| crystal | symmetry | experiment | theory | remark | formation energy [eV per atom] |
|---|---|---|---|---|---|
| Ge7S2Se5 | C2/m | - | PET-MAD-S 1.6 (machine-learned potential) | - | -0.14 |
| Sc3AlO6 | Cm | - | DFT (PBEsol) | - | -3.40 |
| Ga6AlAs3Sb4 | R3m | - | PBE+D3(BJ) | - | -0.17 |
| TiVSi2 | Pmmm | - | DFT (PBEsol) | doubtful: it includes the strain energy of another functional's geometry | -0.49 |
| MgVAsO6 | Cm | - | DFT (r2SCAN) | - | -2.18 |
| CoFe | Pm-3m | - | WC | - | -0.03 |
| ordered Sn0.75Si0.75Ge0.5C | P3m1 | - | DFT (PBEsol) | doubtful: it includes the strain energy of another functional's geometry | 0.45 |
| YScN2 | Cm | - | DFT (PBE) | doubtful: it includes the strain energy of another functional's geometry | -1.75 |
| PbAlSiH | P3m1 | - | rVV10 | - | 0.23 |
| cubic Nb3Sn | - | NbSn0.3333 (alloy, Pm-3n): formation enthalpy -21.59 kJ/mol (298 K, Knudsen effusion mass spectrometry at high temperature) | WC | doubtful: it includes the strain energy of another functional's geometry | -0.22 |
| Ti7Ag3Al4 | P4mm | - | MACE-MPA-0 (machine-learned potential) | - | -0.21 |
| IrAgCuAl9 | P4mm | - | MACE-MPA-0 (machine-learned potential) | - | -0.15 |
| TaNbN2 | P-6 | - | PET-OMat-S (machine-learned potential) | - | -1.13 |
| ordered Hg0.5Cd0.5Se | P63mc | - | DFT (r2SCAN) | doubtful: it includes the strain energy of another functional's geometry | -0.51 |
| YAlN2 | P4/mmm | - | DFT (r2SCAN) | - | -1.19 |
| ordered Sn0.1Si0.9 | I-4m2 | - | DFT (PBE) | doubtful: it includes the strain energy of another functional's geometry | 0.07 |